Q: What does HISS give for RuPd2NiGe2 (space group P-4m2) (+1% uniaxial strain along [001])?
A: The DOS near E_F (about ±0.2 eV) is 0.429 states/eV per atom.

Q: What does revM11 give for BaCa₂Bi₂ (space group P3̄m1, trigonal)?
A: The calculated direct gap E_g,dir is 5.390 eV.

Q: What does HSE06 give for Cd2OSe (space group I-42d)?
A: The calculated direct gap E_g,dir is 0.833 eV.

As measured, CS2 (Cmce) at ambient pressure has a highest zone-centre phonon of 1530 cm⁻¹ (ATR infrared).
Task: estimate the HSE06+D3 result for CS₂ (space group Cmce, orthorhombic) (6 GPa) (remark: without LO-TO splitting).
Answer: ω_max(Γ) 1604 cm-1